DFT results

YAg2 in I4/mmm; r2SCAN; heat of formation -0.32 eV atom⁻¹; vs observed: formation enthalpy = -79.8 kJ/mol (high-temperature direct synthesis calorimetry)
tetragonal ZrAl3; PBE; heat of formation -0.49 eV atom⁻¹; vs observed: formation enthalpy = -196 kJ/mol (Knudsen effusion)
Zr2Ga in I4/mcm; rev-vdW-DF2; heat of formation -0.48 eV atom⁻¹; vs observed: formation enthalpy = -160.2 kJ/mol (powder, high-temperature direct synthesis calorimetry)
α-SnO in P4/nmm; r2SCAN, corrected for spin-orbit coupling; heat of formation -1.35 eV atom⁻¹; vs observed: formation enthalpy = -280.7 kJ/mol, or -1.455 eV/atom (298 K)
FePS3 in C2/m; BEEF-vdW; heat of formation -0.28 eV atom⁻¹
AlB2-type MnB2 in P6/mmm; r2SCAN; heat of formation -0.34 eV atom⁻¹; vs observed: formation enthalpy = -94.14 kJ/mol (298 K)
lawrencite (FeCl2); rev-vdW-DF2; heat of formation -0.86 eV atom⁻¹; vs observed: formation enthalpy = -341.8 kJ/mol (298 K, review of thermochemical data)
Ag7PbP3S12 in P21/c; BLYP (remark: it relaxed far from the starting structure); heat of formation -0.24 eV atom⁻¹